With r2SCAN+SOC, we obtain for In_Mg in Ni₃Mg₂As (P6₃/mmc) (1 in 12) (remark: doubtful: it includes the strain energy of another functional's geometry) a substitution energy of 0.44 eV.

With DFT (r2SCAN), we obtain for Si₂CN₄ (Aea2) a lattice constant a of 5.468 Å, a lattice constant b of 13.93 Å and a lattice constant c of 4.850 Å. When it is measured, a = 5.44, b = 13.58, c = 4.81 Å (powder, diffraction, on the paper's own axes).

Calculations on AgAlO2 (Pna21) with vdW-DF yield a calculated widest gap near the Fermi level of 1.016 eV and a calculated gap between filled and empty levels of 1.016 eV. In experiments on it, the band gap is 2.95 eV (powder).

With DFT-LDA, we obtain for the (10-10) surface of NiSn3 (P63/m) (12.2 Å film) a surface energy of 0.55 J/m².

Calculations on the (0 1 0) facet of CsH₂I (Pmmn) (11.1 Å film) with DFT (PBEsol) yield a surface energy of 0.11 J/m².

Calculations on the (0 1 0) facet of TiZr₂HfN₂ (Amm2) (7.6 Å film) with DFT (r2SCAN) yield a work function of 3.27 eV.

Calculations on the (0001) facet of Zn₃YMg₃ (P6₃/m) (6.8 Å film) with r2SCAN+D3(BJ)-ATM yield a density of states within about 0.2 eV of the Fermi level of 0.635 states/eV per atom.

Calculations on Se_S (next to 3 Cu and 1 Si) in Cu₂SiS₃ (Cm) (1 in 18) with hybrid DFT (HSE06) yield a calculated widest gap near the Fermi level of 2.354 eV and a calculated gap between filled and empty levels of 2.354 eV. As measured, undoped Cu2SiS3 (Cc) has a band gap of 2.56 eV (powder).

With HSEsol+SOC, we obtain for the (010) surface of LaNbO4 (P2/c) (5.7 Å film) (remark: doubtful: it includes the strain energy of another functional's geometry) a surface energy of 1.12 J/m².

With DFT (r2SCAN), we obtain for ZnMgGe₄O₁₀ (C2) (remark: doubtful) a hole mass (harmonic mean over directions) of 2.694 m_e.

With DFT (r2SCAN), we obtain for an ultrathin sheet of MnCrSe₄ (P2/m) (2 layers) a net magnetic moment of 0.87 μB per atom.

With DFT (PBEsol), we obtain for the (101̄1) facet of yttrium hypocarbide electride (15.2 Å film) a work function of 2.74 eV. In the lab, Y2C (R-3m) shows a work function of 2.9 eV (polycrystal, photoelectron spectroscopy).